Benchmark for Co2Sn (P63/mmc)

Lattice constant a. Calculations give 4.31 Å with r²SCAN. Experiment gives 4.109 Å (diffraction).

Net moment. Calculations give 0.394 μB/atom with GGA-PBEsol, 0.791 μB/atom with r²SCAN, 0.43 μB/atom with LDA and 0.996 μB/atom with LAK. Experiment gives 0.2667 μB (saturation moment per atom, polycrystal, 10 K, magnetometry).

Lattice constant c. Calculations give 5.129 Å with r²SCAN. Experiment gives 5.18 Å (diffraction).

Volume. Calculations give 13.23 Å³/atom with GGA-PBEsol, 13.86 Å³/atom with PET-OMat-S (machine-learned potential) and 13.75 Å³/atom with r²SCAN. In the lab it is 12.62 Å³/atom (diffraction).